DFT results

In$_{2}$Sb$_{2}$SeTe$_{5}$ (No. 8), bismuth replacing tellurium (site 4 of 5), 20% Bi by PBE+D3(BJ) → lattice constant a 19.01 Å, lattice constant b 4.233 Å, lattice constant c 7.558 Å, mean distance from the doped site to its 3 nearest neighbours 3.104 Å, change in volume per atom 0.573 %
Hf2ZrSi3N8 (P1) by DFT (PBEsol) → static permittivity 20.1
ferroelectric lithium metaniobate (No. 161), (11-20)-oriented surface, 5.1 Å film by DFT (PBEsol) → computed band gap 3.56 eV [lab value: bulk LiNbO3 (trigonal, R3c): band gap 4.2 eV (single crystal)]
β-molybdenum diboride, (11-20)-oriented surface, 7.5 Å film by DFT (PBE) → density of states within about 0.2 eV of the Fermi level 0.457 states/eV per atom
In$_{3}$P$_{2}$Sb (No. 156), (11-20)-oriented surface, 4.3 Å film by revPBE (remark: doubtful: it includes the strain energy of another functional's geometry) → surface energy 0.29 J/m²
orthorhombic dinickel silicide by PET-OMAD-S (machine-learned potential) → volume 10.6 Å³ per atom [lab value: volume 10.92 Å³/atom (diffraction)]
HfSnO4 (I41md) by DFT (PBEsol) → lattice constant a 6.780 Å, lattice constant c 6.432 Å
Ga2AlP2Sb (I-4m2) by PET-OMAD-S (machine-learned potential) → energy of formation -0.31 eV per atom
CdHg4ZnSe6 (Cm), (010) surface, 19.2 Å film by PBE+D3(BJ) → ionization potential 5.43 eV
FeCSe$_{3}$ (No. 167), aluminum replacing carbon, 1 in 6 by DFT (PBEsol) → lattice constant a 5.793 Å, lattice constant c 16.83 Å, mean distance from the doped site to its 3 nearest neighbours 2.424 Å, change in volume per atom 1.694 %
NbMnP (No. 62), (010)-oriented surface, 3.6 Å film by CHGNet 0.3.0 (machine-learned potential) → surface energy 1.30 J/m²
TiSSe, neutral selenium-on-sulfur antisite in a sheet, 36-atom cell, from the pure elements by PET-OMat-S (machine-learned potential) → defect formation energy 0.30 eV
Ga$_{3}$InN$_{4}$ (No. 8) by r2SCAN meta-GGA → mean distance from In to its 4 nearest neighbours 2.110 Å
AlInGa2Sb2As2 (Pm) by DFT (PBEsol) → energy of formation -0.16 eV per atom
HgZnSeTe (No. 156), (11-20)-oriented surface, 8.5 Å film by r2SCAN+D4 → ionization potential 5.48 eV
rock-salt KCl (Fm-3m), (110) surface, 15.8 Å film by DFT (PBE) → electron affinity 1.44 eV [lab value: KCl (Fm-3m): electron affinity 0.413 eV]